Simulation summary

IrZnGa in P6̄2m, No. 189 was studied in PBEsol (remark: without LO-TO splitting), where its ω_max(Γ) equals 248 cm^-1. Within r²SCAN, Ga3Al2N5 in I-4m2 (at 4 GPa) (remark: without LO-TO splitting) is found to have an ω_max(Γ) of 818 cm^-1. CO₂ in P4₂/mnm, No. 136 (pressure: 6 GPa) was studied in PBEsol+D3(BJ) (remark: without LO-TO splitting), where its ω_max(Γ) equals 2352 cm^-1. Experimentally, CO2 (alpha-CO2 (cubic), Pa-3) has a highest zone-centre phonon of 2344 cm⁻¹ (film, 65 K, infrared transmission spectroscopy). Within PBEsol, SrZnInAl₂ in Imm2, No. 44 (remark: without LO-TO splitting) is found to have an ω_max(Γ) of 322 cm^-1. Sc₃InYN₅ in Imm2, No. 44 was studied in PET-OMAD-S (machine-learned potential) (remark: without LO-TO splitting), where its ω_max(Γ) equals 614 cm^-1. Nb6SnBi in Pm-3 was studied in PBEsol (remark: without LO-TO splitting), where its ω_max(Γ) equals 203 cm^-1. ZrTaW8 in P-1 was studied in PBEsol (remark: without LO-TO splitting), where its ω_max(Γ) equals 275 cm^-1. Within PET-OMAD-S (machine-learned potential), ScGaAlN₃ in Imm2, No. 44 (remark: without LO-TO splitting) is found to have an ω_max(Γ) of 628 cm^-1. Within r²SCAN, CaYC₄ in Cmmm, No. 65 (ε_[001] = +2%, uniaxial) (remark: without LO-TO splitting) is found to have an ω_max(Γ) of 1822 cm^-1. Within PBEsol, LaCO3F in P-62m (+2.4% shear strain between [0001] and [11-20]) (remark: without LO-TO splitting) is found to have an ω_max(Γ) of 1450 cm^-1. Pd₂AgZn in Fm3̄m, No. 225 was studied in BEEF-vdW (remark: without LO-TO splitting), where its ω_max(Γ) equals 180 cm^-1. MgNa₂SiSe₄ in I4̄2m, No. 121 (at the lattice parameters of MgAg₂SiSe₄) was studied in HSE06 (remark: without LO-TO splitting), where its ω_max(Γ) equals 448 cm^-1. zinc-blende InP was studied in r²SCAN (remark: without LO-TO splitting), where its ω_max(Γ) equals 296 cm^-1. Measurements on it find a highest zone-centre phonon of 306.9 cm⁻¹ (zinc blende (B3), confocal micro-Raman). Within r²SCAN, SnGe3C2 in P3m1 (at 5 GPa) (remark: without LO-TO splitting) is found to have an ω_max(Γ) of 684 cm^-1. Within PET-OMat-S (machine-learned potential), ScZr₂Ge₆ in P6/mmm, No. 191 (remark: without LO-TO splitting) is found to have an ω_max(Γ) of 236 cm^-1. Within PBEsol, GaSb in P42/mnm (remark: without LO-TO splitting) is found to have an ω_max(Γ) of 231 cm^-1. When GaSb (F-43m) is measured, the highest zone-centre phonon is 226 cm⁻¹ (by Raman scattering, on a bulk sample). Cu₂InGaS₄ in I4̄, No. 82 (ε_[110] = -0.75%, uniaxial) was studied in PET-OMAD-S (machine-learned potential) (remark: without LO-TO splitting), where its ω_max(Γ) equals 336 cm^-1. Within r²SCAN, Ni₃Co in Pm3̄m, No. 221 (at the lattice parameters of Ni₃Sn) (remark: doubtful; without LO-TO splitting) is found to have an ω_max(Γ) of 189 cm^-1. SrCuAgPbSSe₃ in P1, No. 1 was studied in r²SCAN (remark: without LO-TO splitting), where its ω_max(Γ) equals 310 cm^-1. Within PBEsol, Mn₃Mo in Immm, No. 71 (-2.4% equibiaxial strain in (001), other strain components zero) (remark: without LO-TO splitting) is found to have an ω_max(Γ) of 322 cm^-1. Within r²SCAN, Fe₆SnGe in P4/mmm, No. 123 (remark: without LO-TO splitting) is found to have an ω_max(Γ) of 285 cm^-1. CsCdAs in P4/nmm was studied in PET-MAD-S 1.6 (machine-learned potential) (remark: without LO-TO splitting), where its ω_max(Γ) equals 163 cm^-1. Within PBEsol, δ-Al3Ni2 in P-3m1 (+2.25% shear strain between [0001] and [11-20]) (remark: without LO-TO splitting) is found to have an ω_max(Γ) of 385 cm^-1. Within PET-OMat-S (machine-learned potential), PdPtNiSi₃ in R3m, No. 160 (remark: without LO-TO splitting) is found to have an ω_max(Γ) of 372 cm^-1.